Simulation summary

formula, symmetry, case, experimental value, functional, remark, calculated band gap [eV]
β-tin nitride, -, -, "Sn3N4 (Fd-3m): band gap 1.6 eV (powder, soft X-ray absorption and emission spectroscopy)", PBE0@PBE, -, 2.1
NaLiNb2O6, R3, -, -, RPBE, -, 3.2
CoCuAl2, P4/mmm, +3% [001] uniaxial strain, -, LDA, -, 0.0
ScBiFe2O6, R3, ferromagnetic order, -, HSE06, -, 0.0
ordered Cu3Sn0.5Si0.5, Pmm2, -, -, PBEsol, -, 0.0
ordered Hf0.5Ti0.5O2, I-4m2, +3% [001] uniaxial strain, "Hf0.5Ti0.5O2 (orthorhombic, Pbcn): optical gap 3.42 eV (nanostructure, nanocrystalline sputtered film, allowed indirect transition, optical transmission)", HSE06, -, 3.9
Ti2N2FBr, -, "freestanding sheet, +1% equibiaxial in-plane strain", -, HSE06, -, 1.6
LuRu2Si2, I4/mmm, -, -, r2SCAN, -, 0.0
TaMoN, P4/nmm, -1.5% equibiaxial strain in (110), -, PBE, -, 0.0
KNa2Cl3, Immm, +2% [100] uniaxial strain, -, AM05, -, 5.0
SnPbZr2O6, Pmm2, -, -, HSE06@PBE, -, 2.4
2H-silicon, -, -, "optical gap 1.2 eV (4H, single crystal)", GW (G₀W₀@LDA), -, 1.0
In3P2As, P3m1, -, -, HSE03, -, 0.6
ordered Hf0.5Zr0.25Ti0.25O2, C222, -, -, PBEsol, -, 3.0
NbSnSe2Te2, P2/m, -, -, r2SCAN, -, 0.0
Pb2SnTiO6, P21/c, -, -, PBE, -, 1.5
Sr3CdFe2O6, C2/m, -1.6% equibiaxial strain in (100), -, PBE, -, 0.0
Bi2FeAlO6, R3, -, -, PW91, -, 0.9
EuMg2Sb2, P-3m1, P = 6 GPa, -, PBEsol+U, -, 0.0
Pb2SbBr, P3m1, +1.5% biaxial (0001) strain at constant perpendicular cell length, -, r2SCAN, -, 0.6
GeSiO4, Cc, +0.8% biaxial strain in the (001) plane, -, r2SCAN, -, 4.7
NaLiLu2O4, I-4m2, -, -, HSE06@PBE, -, 6.3
PdNi3, P4/mmm, -1.2% [110] uniaxial strain, -, PBE, -, 0.0
BiSb3S3Te3, -, "freestanding sheet, +1.5% equibiaxial in-plane strain", -, HSE06, -, 1.1
MgH4O2Cl2, C2/m, +2.25% shear strain between [001] and [010], -, PBEsol, -, 5.2
TiTaRuCu, F-43m, P = 2 GPa, -, r2SCAN, -, 0.0
NaAgH2O2, P21212, +3% uniaxial strain along [100], -, PBE0@PBE, -, 3.2
hexagonal boron nitride, -, +1.6% [1-100] uniaxial strain, "unstrained BN (hexagonal, P63/mmc): band gap 6.4 eV (approximate)", PBE0, -, 5.5
MgScS2I, I-4m2, -0.75% equibiaxial strain in (001), -, PBEsol, -, 2.1
Sr2RuSnO6, I4/m, +0.75% [110] uniaxial strain, -, PBE, not the ground state, 0.0
ordered W0.5Mo0.5S2, P-6m2, +1.5% equibiaxial strain in (0001), "unstrained W0.5Mo0.5S2 (alloy, P63/mmc): band gap 1.4 eV (photoluminescence at ambient conditions)", PBE, -, 0.7
Ge7S2Se5, Immm, -, -, revTPSS, -, 0.0